First-principles data

formula & symmetry & case & method & remark & result & observed \\
\hline
Ba$_{2}$ReO$_{5}$ & Pnma & (001) facet, terminated by Ba over O & r²SCAN & The ionisation energy lies outside the usual range, so it may be wrong & γ$_{surf}$ 0.41 J/m^2 & - \\
ordered Sr$_{0.5}$Ca$_{0.5}$O$_{2}$ & C2/m & (100) facet, terminated by O over O and SrCa, from the bulk band edges & r²SCAN & - & IP 4.71 eV & - \\
Cd$_{2}$SnSiAs$_{4}$ & I-4 & lithium dopant on a cadmium site (Li$_{\mathrm{Cd}}$), Wyckoff position 2c at (0, 0.5, 0.25), growth conditions giving the defect its lowest formation energy & r2SCAN+rVV10 with HSE06 band edges & - & formation energy at the VBM for charge state 0 0.76 eV; formation energy at the VBM for charge state -1 0.78 eV & - \\
perovskite EuPdH$_{3}$ & - & (110) facet, terminated by half a plane of H over EuPdH & r²SCAN & - & γ$_{surf}$ 0.79 J/m^2 & - \\
diruthenium phosphide & Pnma & - & r²SCAN & - & atomic volume 13.1 Å3/atom & volume = 13.09 Å³/atom (diffraction) \\
strontianite (strontium carbonate) & - & fluorine dopant on an oxygen site (F$_{\mathrm{O}}$), 4c position, (x, y, z) = (0.1, 0.25, 0.59) & HSE06 & further charges may be stable & (−1/+1) defect level above the top of the valence band 3.46 eV; (−1/+1) defect level below the bottom of the conduction band 2.98 eV & - \\
aragonite-type lead(II) carbonate & - & lanthanum dopant on a lead site (La$_{\mathrm{Pb}}$) & DD-RSH-CAM & - & (−1/+1) defect level above the top of the valence band 4.91 eV; (−1/+1) defect level below the bottom of the conduction band 1.01 eV & - \\
ZnGa2SiAs4 & I-42m & (001) surface, ending in half a plane of Ga over 2 As, from the bulk band edges & r²SCAN & - & CBM depth below vacuum 3.51 eV & - \\
scheelite strontium tungsten oxide & I4$_{1}$/a & neodymium dopant on a strontium site (Nd$_{\mathrm{Sr}}$) & HSE06 & further charges may be stable; 4f levels left out & (0/+1) defect level above the top of the valence band 5.17 eV; (0/+1) defect level below the bottom of the conduction band 0.88 eV & - \\
cadmium(II) sulfate & Cmcm & (112) facet, terminated by O over O and O & r²SCAN & - & γ$_{surf}$ 0.44 J/m^2 & - \\
Ca$_{3}$AlN$_{3}$ & P2$_{1}$/c & aluminum vacancy defect (Vac$_{\mathrm{Al}}$) & HSE06 & further charges may be stable & (0/+3) defect level above the top of the valence band 1.28 eV; (0/+3) defect level below the bottom of the conduction band 2.36 eV; (−3/0) defect level above the top of the valence band 1.69 eV; (−3/0) defect level below the bottom of the conduction band 1.95 eV & - \\
elemental silicon-I & - & substitutional tellurium dopant (Te$_{\mathrm{Si}}$) & r2SCAN with HSE06 band edges & further charges may be stable & N$_{unpaired}$ (q = +2) 0.00; N$_{unpaired}$ (q = +1) 1; N$_{unpaired}$ (q = 0) 0.00 & - \\